Within r²SCAN, half-Heusler HfCoSb (F-43m) is found to have an isotropic shear modulus of 92.2 GPa, an isotropic Young's modulus of 231 GPa, an isotropic Poisson's ratio of 0.252, an elastic constant C11 of 305 GPa, an elastic constant C12 of 80.6 GPa and an elastic constant C13 of 80.6 GPa. In experiments on it, the Young's modulus is 192 GPa (sound velocities). Within r²SCAN+rVV10, K2Te (Fm-3m) is found to have a cohesive energy of 2.65 eV per atom. As measured, it has a cohesive energy of 2.52 eV per atom (heats of formation). layered LiVO₂ (R3̄m, rhombohedral) was studied in vdW-DF-cx (remark: in its own antiferromagnetic order), where its net moment equals 0.00 μB per atom. Within rVV10, Sr-åkermanite (Sr2MgSi2O7) (P-421m) is found to have an energy of formation of -3.15 eV per atom. When it is measured, the formation enthalpy is -921.74 kcal/mol (298 K). BaGd₂ZnO₅ (Pnma, orthorhombic) was studied in BLYP, where its energy of formation equals -2.92 eV per atom. Within LAK, Cu₂MnIn (Fm3̄m, cubic) is found to have a net moment of 1.02 μB per atom. Measurements on Cu2MnIn (Fm-3m) find a saturation moment per atom of 1 μB (moment per Mn). Within B3LYP, chalcopyrite CdSnAs₂ is found to have an energy of formation of -0.20 eV per atom. In experiments on it, the formation enthalpy is -60.7 kJ/mol. LiInS2 (Pna21) was studied in HSE06+D3, where its lattice constant a equals 6.813 Å, its lattice constant b equals 7.919 Å and its lattice constant c equals 6.410 Å. When LiInS2 (Pna21) is measured, a = 6.887, b = 8.05, c = 6.474 Å (diffraction, on the paper's own axes). B2 MgAg was studied in HSE06, where its isotropic shear modulus equals 29.9 GPa, its isotropic Young's modulus equals 77.6 GPa, its isotropic Poisson's ratio equals 0.297, its elastic constant C11 equals 81.6 GPa, its elastic constant C12 equals 54.9 GPa and its elastic constant C13 equals 54.9 GPa. In experiments on it, the C11 is 83.8 GPa (single crystal, 300 K, ultrasonic pulse-echo) and the C12 is 59.3 GPa (beta', single crystal, 77 K). Within r²SCAN0, CdCl2-type NiCl₂ (remark: in its own antiferromagnetic order) is found to have a net moment of 0.00 μB per atom. Within r²SCAN+D4, hexagonal HfB₂ is found to have an isotropic shear modulus of 258 GPa, an isotropic Young's modulus of 582 GPa, an isotropic Poisson's ratio of 0.128, an elastic constant C11 of 631 GPa, an elastic constant C12 of 64.5 GPa and an elastic constant C13 of 125 GPa. As measured, it has a shear modulus of 223 GPa (ceramic), a Young's modulus of 500 GPa (AlB2 type) and a Poisson's ratio of 0.12 (298 K). Within optB86b-vdW, cubic GaP is found to have a volume of 20.6 Å³ per atom. Measurements on GaP (F-43m) find a volume of 20.24 Å³/atom (diffraction). tetragonal WSi2 (I4/mmm) was studied in HSE06, where its energy of formation equals -0.37 eV per atom. When it is measured, the formation enthalpy is -92 kJ/mol, or -0.318 eV/atom (MoSi2-type, C11b, 298 K). fcc Pt was studied in r²SCAN+D3, where its net moment equals 0.00 μB per atom. La₅Si₃ (I4/mcm, tetragonal) was studied in HSEsol, where its energy of formation equals -0.70 eV per atom. tetragonal PtS (using the r²SCAN-relaxed structure) was studied in mTASK, where its calculated least direct gap equals 1.16 eV. As measured, it has an optical gap of 1.4 eV (at an unstated temperature, by diffuse reflectance). CsCl-type TlCl was studied in rev-vdW-DF2, where its bulk modulus equals 27 GPa. Measurements on it find a bulk modulus of 24.04 GPa (CsCl type, single crystal, 300 K, adiabatic, ultrasonic pulse). TiAu₂ (I4/mmm, tetragonal) was studied in HSEsol, where its volume equals 16.4 Å³ per atom. As measured, TiAu2 (I4/mmm) has a volume of 16.74 Å³/atom (diffraction). Within HSE06+D3, Cu2CoSnS4 (I-42m) (remark: D3 may have made this false) is found to have a calculated band gap of 1.80 eV. orthorhombic SiS2 (Ibam) was studied in BLYP (remark: it relaxed far from the starting structure), where its calculated band gap equals 3.26 eV. Within r²SCAN with independent particles and HSE06's gap, at 589 nm, cristobalite-like BPO₄ (using the r²SCAN-relaxed structure) is found to have a refractive index of 1.58 and a birefringence of 0.0127. Experimentally, BPO4 (I-4) has a refractive index of 1.597 (high-cristobalite type, at 589 nm, mean index) and a size of the birefringence of 0.0052 (at 1014 nm). Within HSE06, corrected for spin-orbit coupling, Sn₄As₃ (R3̄m, rhombohedral) is found to have an energy of formation of -0.03 eV per atom. Within rVV10, Zr2InC MAX phase (P63/mmc) is found to have an elastic constant C33 of 214 GPa, an elastic constant C44 of 71.5 GPa and an elastic constant C66 of 90.8 GPa. titanite (CaTiSiO₅) (C2/c, monoclinic) was studied in AM05, Reuss's bound, as under hydrostatic pressure, where its bulk modulus equals 119 GPa. Measurements on it find a bulk modulus of 131.4 GPa (titanite A2/a, isothermal, high-pressure A2/a phase, fit to data above 3.6 GPa, K' fixed at 4, high-pressure X-ray diffraction). C15 ZrZn2 (Fd-3m) was studied in HSE06, where its net moment equals 0.39 μB per atom. When it is measured, the saturation moment per atom is 0.05667 μB (quoted from earlier work). rock-salt KCl was studied in r²SCAN, where its TO phonon at Γ equals 145 cm⁻¹. Experimentally, it has a zone-centre TO phonon of 142 cm⁻¹ (infrared reflectivity oscillator fit). zinc-blende InAs (at the r2SCAN+rVV10 geometry) was studied in HISS, where its calculated band gap equals 0.74 eV. Measurements on it find a band gap of 0.36 eV (sphalerite, at Γ). rutile CrO₂ (P4₂/mnm, tetragonal) was studied in LAK, where its spin moment of Cr equals 1.91 μB. 1T-ZrS₂ was studied in PET-OMat (a learned potential that was trained on PBE), at its own relaxed structure and not DFT's, where its energy of formation equals -1.54 eV per atom. In the lab, ZrS2 (P-3m1) shows a formation enthalpy of -138 kcal/mol, or -1.99 eV/atom (298 K). Within r²SCAN+D4, spinel MnCr₂S₄ (Fd3̄m, cubic) is found to have an energy of formation of -1.15 eV per atom. K₃B₆O₁₀Cl (R3m, rhombohedral) was studied in MS2, where its calculated least direct gap equals 6.00 eV. tetragonal PbWO₄ was studied in B3LYP, where its volume equals 15.8 Å³ per atom. Measurements on it find a volume of 15.04 Å³/atom (290 K, diffraction).